First-principles data

[DFT (PBEsol)] Ba2CoN2 in C2/m, (010) surface, 5.6 Å film: work function = 2.26 eV
[DFT (PBEsol)] Mn2Fe3Al3 in Immm, (010) surface, 9.9 Å film (remark: doubtful): density of states within about 0.2 eV of the Fermi level = 0.895 states/eV per atom, spin polarisation near the Fermi level = -17.57 %, largest spin moment on one atom = 1.900 μB
[PBEsol+DMFT] AlB2-type CrB2 in P6/mmm, Be substituting for Cr, 1 in 8: largest lasting moment of a d shell in the paramagnet = 1.096 μB, largest instantaneous moment of a d shell = 2.158 μB
[rev-vdW-DF2] Sn2S3 in R-3: density = 4.428 g/cm³, mean distance to the nearest neighbour = 2.617 Å, lattice constant a = 6.675 Å, lattice constant c = 19.45 Å, mean distance from Sn to its 3 nearest neighbours = 2.665 Å; vs experiment: Sn2S3 (ottemannite, Pnma): density 4.87 g/cm³ (synthetic)
[HSE03] YbGd2In3 in P-3m1: magnetic moment = 2.46 μB per atom
[r2SCAN-L] CoPt3 in I4/mmm: density of states within about 0.2 eV of the Fermi level = 1.211 states/eV per atom, mean Fermi velocity = 2.941 10⁵ m/s, spin polarisation near the Fermi level = -24.18 %, largest spin moment on one atom = 2.012 μB; vs experiment: CoPt3 (Pm-3m): ordered moment 1.64 μB (for Co, polarized neutron diffraction)
[PET-OMAD-S (machine-learned potential)] Mg2ScSn in P4/mmm, point defect Bi_Sn, 1 in 8: substitution energy = 0.26 eV
[r2SCAN+D4+SOC] Hg2ZnTe3 in I-4m2, point defect P_Te (next to 4 Hg), 1 in 15 (remark: doubtful: it includes the strain energy of another functional's geometry): substitution energy = 0.88 eV
[DFT (PBEsol)] KHg4Bi2As in P4/mmm (remark: doubtful): density = 9.415 g/cm³, mean distance to the nearest neighbour = 3.030 Å, lattice constant a = 4.862 Å, lattice constant c = 9.954 Å, mean distance from Bi to its 5 nearest neighbours = 3.063 Å, mean distance from As to its 5 nearest neighbours = 2.888 Å
[DFT (r2SCAN)] NiPtO3 in R-3, F substituting for O, 1 in 24 (remark: not the ground state; doubtful): net spin moment of the cell = 17 μB
[DFT (PBEsol)] RuCoCu2Al5 in Imm2: lattice constant a = 4.011 Å, lattice constant b = 12.32 Å, lattice constant c = 5.632 Å, density = 5.037 g/cm³, mean distance to the nearest neighbour = 2.436 Å, shortest distance between two atoms = 2.360 Å
[DFT (PBEsol)] Cs2RhF4Cl2 in I4/mmm: magnetic moment = 0.11 μB per atom
[DFT (r2SCAN)] Ir12NiRu3 in Immm: density of states within about 0.4 eV of the Fermi level = 0.965 states/eV per atom, energy of mixing from Ir3Ni and Ir3Ru in the I4/mmm structure = 4.753 meV/atom
[hybrid DFT (HSE06)] TlHfSe2Cl in P21/m, (001) surface, 8.5 Å film: surface energy = 0.06 J/m²
[DFT (r2SCAN)] Rb2ZnP2Se6 in P-1, neutral point defect V_Zn, 44-atom cell: calculated widest gap near the Fermi level = 1.789 eV, calculated gap between filled and empty levels = 1.789 eV
[DFT (r2SCAN)] cadmium fluoride in P4_2/mnm, point defect Zn_Cd, 1 in 8: calculated widest gap near the Fermi level = 3.545 eV, calculated gap between filled and empty levels = 3.545 eV; vs experiment: undoped CdF2 (cubic fluorite, Fm-3m): band gap 8.0 eV
[r2SCAN+rVV10] TaCoCuAl in P4mm, point defect Fe_Co, 1 in 8: substitution energy = 0.52 eV
[OFR2] NiAgBi2 in P-3m1: density of states within about 0.2 eV of the Fermi level = 0.398 states/eV per atom, mean Fermi velocity = 6.894 10⁵ m/s
[DFT (r2SCAN)] AuIn8 in I4/mmm, (101) slab, 8.2 Å film (remark: doubtful: this method may have relaxed the cell to another structure than the given one): surface energy = 0.33 J/m²
[hybrid DFT (HSE06)] TaPd7 in C2/m, neutral point defect V_Pd (next to 8 Pd and 4 Ta), 32-atom cell, Pd-rich (remark: doubtful: it includes the strain energy of another functional's geometry): formation energy = 1.87 eV
[DFT (PBEsol)] GdTe3, Br substituting for Te (6-fold site) in a sheet, 1 in 24 (remark: doubtful): spin polarisation near the Fermi level = -10.70 %
[optPBE-vdW] Li2CdGeO4 in Pmn2_1, point defect Zn_Cd, 1 in 4: onset of strong absorption (10 per μm) = 3.652 eV, reflectance at 589 nm = 10.99 %, refractive index at 589 nm = 1.992, extinction coefficient at 589 nm = 0.000, refractive index at 193 nm = 1.886, extinction coefficient at 193 nm = 0.571
[vdW-DF2] Sr2MnPt3Si4 in C222, point defect Cu_Pt (4-fold site), 1 in 9 (remark: doubtful: it includes the strain energy of another functional's geometry): substitution energy = 1.40 eV
[r2SCANh] ordered MgS0.25Te0.75 in Pmn2_1, point defect O_S, 1 in 4: calculated widest gap near the Fermi level = 2.913 eV, calculated gap between filled and empty levels = 2.913 eV
[M11-L] CaHf3N4 in P6_3/mmc, point defect Zr_Hf (site 1 of 2), 16.7% Zr: density of states within about 0.4 eV of the Fermi level = 0.255 states/eV per atom
[hybrid DFT (HSE06)] Hf2CuAs4 in P-4m2, Zn substituting for Cu, 1 in 4: density of states within about 0.4 eV of the Fermi level = 0.168 states/eV per atom
[TASK] WIr, (110)-oriented slab, about 8 Å thick, with Rh for the outermost Ir: work function = 3.71 eV
[HISS] CdHgSe2 in Cm, (010) surface, 4.3 Å film: electron affinity = 3.75 eV
[MS-PBEl] NbMoSe3Te in Pmn21, sheet, 3 layers (remark: doubtful): work function = 5.45 eV
[PET-OMat-S (machine-learned potential)] Ir4Pt4Cu3Ni3 in P1: volume = 13.6 Å³ per atom
[hybrid DFT (HSE06)] Ge3Se2Te in P21/m, (010) surface, 6.1 Å film: ionization energy = 4.90 eV
[DFT (r2SCAN)] Pt2PTe3 in P-3m1: formation energy = -0.33 eV per atom